gaseous C2F3I (name: trifluoroiodoethylene) was studied in r2SCAN-D4//ωB97X-D3(BJ) (remark: this method's mean absolute error is over its lab check's limit), where its vertical ionization energy equals 9.15 eV.
Within PBEsol on HSE06 geometries, a vacancy of O next to interstitial H in alpha-Al2O3 (R-3c) (charge 0, spin 1/2, about C1 symmetry, nucleus: Al with 1 H at 1.81 Å and 5 O at 1.85 to 2.04 Å, 3.6 Å from the atom with the most spin) (remark: this charge is never the stable one) is found to have a quadrupole coupling constant C_Q(²⁷Al) of 4.11 MHz and a Voronoi atomic spin population ρ of 0.014 electrons.
The reaction O-H* + RuO4 → O-RuO3(OH)* at a full inhibitor layer of acetic acid (bound by AcOH + OH* → C2H3O2* + H2O; 3.4 per nm²), less one molecule per cell, on amorphous SiO2 with 4.1 OH per 100 Å² of surface (1.45 nm² supercell) was studied in rev-vdW-DF2//r2SCAN+rVV10 (remark: not checked against measurements; one patch of a glass that a learned potential made; the slab has a lower form), where its TS energy relative to separated reactants equals 0.89 eV, its transition-state energy relative to the adsorbed state equals 1.27 eV, its E_TS(inhibited) − E_TS(uninhibited), each at its best site equals 0.18 eV and its ΔE_r for forming the adsorbed products from the non-interacting reactants equals 0.68 eV.
Within ωB97M-V//ωB97X-D3(BJ), gaseous YO(OH) (name: hydroxooxoyttrium) is found to have an energy change of the cation on relaxation from the neutral geometry of -0.61 eV and an anion relaxation energy (E_relaxed − E_neutral geometry) of -0.06 eV.
An H on metal at an O vacancy holding two H (charge +2) in amorphous In2O3 was studied in HSE06 on r2SCAN geometries (remark: such values missed their lab check, which had only other elements; a learned potential made the glass), where its mean magnitude of the ²H quadrupolar coupling constant C_Q over 4 sites equals 0.046 MHz, its ²H quadrupole coupling e²qQ/h (C_Q), smallest magnitude among 4 sites equals 0.034 MHz, its maximum magnitude of the ²H quadrupolar coupling constant C_Q over 4 sites equals 0.054 MHz and its 1σ spread in the magnitude of C_Q(²H) across 4 sites equals 0.010 MHz.
CHCCHCCH* dissociation to CHCCHCC* + H* on the CoAl(110) surface exposing both Al and Co was studied in r2SCAN+rVV10//rev-vdW-DF2 (remark: not checked against measurements; the slab's lower magnetic state isn't used), where its reaction energy relative to isolated adsorbed species, without coadsorbate interactions equals -0.09 eV.
wurtzite GaN with Mg on 4.17% of the cation sites and Ti on 4.17% of the cation sites (stress-free, one quasi-random Ga44Mg2Ti2N48 cell) was studied in r²SCAN (remark: not checked against measurements), where its longitudinal bulk acoustic wave velocity along the c axis, open circuit equals 8.03 km/s.
the elementary step cyclo[C(C(C)(CH3))CCHC(CH3)(O)CHCH]* + O* -> cyclo[C(C(C)(CH2))CCHC(CH3)(O)CHCH]* + OH* on the Ru(10-11) surface was studied in rev-vdW-DF2 (remark: not checked against measurements), where its reaction energy relative to isolated adsorbed species, without coadsorbate interactions equals 0.37 eV.
Within HSE06-D3(BJ)//r2SCAN+rVV10 with a ωB97M-V cluster correction, the reaction Cl* + H* → HCl(g) (recombinative desorption) at the two atoms of one dimer (Si-Cl and Si-H) on otherwise H-terminated Si(001)-2×1 with +3.0% in-plane strain (2.51 nm² surface cell) (remark: not checked against measurements) is found to have a ΔE to the non-interacting products (reaction energy) of 3.09 eV, a ΔE_rxn (adsorbed products, before desorption) of 2.87 eV and a desorption energy of the gaseous product of 0.22 eV.
An O atom (of a hydroxyl; neighbours In at 2.16 Å (which has 6 O), Zn at 2.16 Å (5 O), Zn at 2.18 Å (5 O); H at 0.966 Å; 0.97 Å from the defect) at interstitial H (charge +1; as a hydroxyl; nearest metals Zn at 2.6 Å, Zn at 2.6 Å, In at 2.6 Å, Zn at 2.8 Å and Zn at 2.8 Å) in amorphous oxide with a metal composition of In:Ga:Zn = 5:1:6 was studied in LAK with a full core hole on r2SCAN geometries (remark: such values missed their lab check; a learned potential made the glass; includes a lasting rearrangement of the glass), where its O K-edge XAS onset shift vs. the same atom in the defect-free structure equals 1.28 eV and its defect-induced shift of the same atom's O K-edge absorption centroid equals 0.83 eV.
Within harmonic transition-state theory on r2SCAN+rVV10//rev-vdW-DF2, the reaction MoCl4* → MoCl3* + Cl* on Mo(110) precovered with 6.2 O per nm² (1.12 nm² cell) (remark: the same calculation in rev-vdW-DF2 missed its lab check on clean surfaces' barriers; the layer rearranges into a higher form than its reference, and a lower one may exist; may be too fast, as any rise to the separated fragments isn't counted) is found to have a common logarithm of the reaction probability per surface collision from the gas phase at 300 °C, layer blocking not included of 0.0.
Within r2SCAN+rVV10 with HSE06 band edges, a Sn atom occupying a Se lattice site in 2H-tungsten diselenide is found to have a lowest stable net charge of -2 e.
Within DD-PBE0 on HSE06 geometries, a defect pair of a Fe atom occupying a Ga lattice site and a vacant Ga site in gallium(III) nitride (GaN) (charge state -3, total spin 5/2, approximate point group C1) is found to have a N↑ − N↓ summed over all Fe atoms of 4.00 electrons, a N↑ − N↓ summed over all Ga atoms of 0.12 electrons and a N↑ − N↓ summed over all N atoms of 0.88 electrons.
missing oxygen atom in an amorphous InGaZnO4 network quenched at 270 K/ps (168-atom model no. 3, E_F = E_CBM, chemical potential from ½O2) was studied in HSE (remark: a learned potential made the glass; not checked against measurements; corrected for the glass's own relaxation), where its sum of the lowest formation energy and the long-range migration barrier, charge +2 equals 3.65 eV.
The reaction MoOCl4 → MoOCl3* + Cl* on TiN (100), bare (10 Pa gas pressure, 1.16 nm² cell) was studied in transition-state theory on optB88-vdW//r2SCAN+rVV10 (remark: r2SCAN+rVV10 missed its lab check on sticking probabilities; other bonds change too), where its log10(k_−1/s⁻¹) for the reverse step at 250 °C equals 3.9.
Within HSE, hydrogen interstitial (H_i) in amorphous Ga2O3 (E_F − E_CBM = 0, Δμ = 0 with respect to ½H2) (remark: a learned potential made the glass; not checked against measurements) is found to have a site-to-site standard deviation of the formation energy in charge state +1 of 0.19 eV, a site-to-site standard deviation of the formation energy in charge state -1 of 0.35 eV and a standard deviation of the formation energy over sites in charge state -1 (only hydride configurations counted for charge -1) of 0.37 eV.
Within r2SCAN on HSE06 geometries, a defect pair of an O atom occupying a C lattice site and a vacant C site in zinc blende silicon carbide (3C polytype, charge +1, spin 1/2, about Cs symmetry, nucleus: C with 4 Si at 1.86 to 1.91 Å, 1.88 Å from the atom with the most spin, mean of 2 alike) is found to have a Voronoi atomic spin population ρ of 0.020 electrons.
Within r2SCAN on r2SCAN+rVV10 geometries, a free-standing (100) slab of polar orthorhombic (Pca21) Hf0.5Zr0.5O2 with 6 cation layers (c as the polar axis, Hf layers alternating with Zr layers, each surface carrying 1 adsorbed NH3 per 26 Å²) (remark: not checked against measurements) is found to have a surface energy σ (mean of both faces, relative to the crystal and free NH3 at 0 K) of 0.9 J/m2, a relative energy ΔE taking the bulk m-phase (P21/c) and isolated NH3 at 0 K as zero of 290.9 meV per cation, a bulk energy of the parent phase with respect to monoclinic P21/c bulk of 54.6 meV per cation and a reaction energy per NH3 taken up by the bare film (negative if exothermic) of -1.132 eV.
Within rev-vdW-DF2, cyclo[CH2CH2CHCHCH] adsorbed on Si-terminated tetragonal MoSi2(112) (remark: the surface itself rearranges) is found to have a nearest surface Si distance from adsorbate C of 1.95 angstrom and a longest C–C bond in the adsorbed species of 1.57 angstrom.
the C–Kr pair (neutral atoms, isolated) (lowest state found, referenced to the free atoms) was studied in scalar-relativistic PBE0 (remark: not checked against measurements), where its E_int at R = 1.5 Å equals 4.171 eV, its E_int at R = 1.6 Å equals 2.609 eV, its E_int at R = 1.8 Å equals 0.967 eV, its E_int at R = 2 Å equals 0.279 eV, its E_int at R = 2.2 Å equals 0.005 eV and its E_int at R = 2.4 Å equals -0.084 eV.
As measured, GeO2 (P42/mnm) has a band gap of 4.68 eV (rutile, 10 K, optical absorption). rutile germania (P42/mnm) was studied in DD-PBE0 on r2SCAN+rVV10 geometries, where its calculated bandgap energy equals 4.3 eV.
the reaction CN* → C* + N* on Hf/N-terminated HfN(100) was studied in harmonic transition-state theory on r2SCAN+rVV10//rev-vdW-DF2 (remark: the same calculation in rev-vdW-DF2 missed its lab check on barriers; the program warned about an electronic state; a much lower path may exist), where its log10 of the forward rate constant in s⁻¹ at 200 °C equals -23.3, its log10 of the forward rate constant in s⁻¹ at 300 °C equals -17.1, its log10 of the forward rate constant in s⁻¹ at 400 °C equals -12.8 and its log₁₀(k_−1/s⁻¹), reverse step, per site with θ = 1 for each reacting adsorbate, T = 300 °C equals 2.6.
Within transition-state theory on ωB97M(2)//PBE0-D3(BJ), the gas-phase reaction S(NEt2)2 → SH(NEt2) + EtN=CHMe (remark: not checked against measurements) is found to have a log10 k_uni (s⁻¹) in the high-pressure limit at 200 °C of -11.1, a log10 k_uni (s⁻¹) in the high-pressure limit at 300 °C of -6.9 and a log10 k_uni (s⁻¹) in the high-pressure limit at 400 °C of -3.8.
Within ωB97M-V//ωB97X-D3(BJ), gaseous InHEt (name: ethylhydridoindium) is found to have an In 5p character of the orbital vacated on vertical ionization of 44 %, an In 5s character of the orbital vacated on vertical ionization of 23 %, a C 2p character of the orbital vacated on vertical ionization of 14 %, a H 1s character of the orbital vacated on vertical ionization of 11 %, a contribution from outside the free atoms' occupied shells to the orbital emptied by vertical ionisation of 7 % and an rms radius of the hole orbital for vertical ionization of 1.9 angstrom.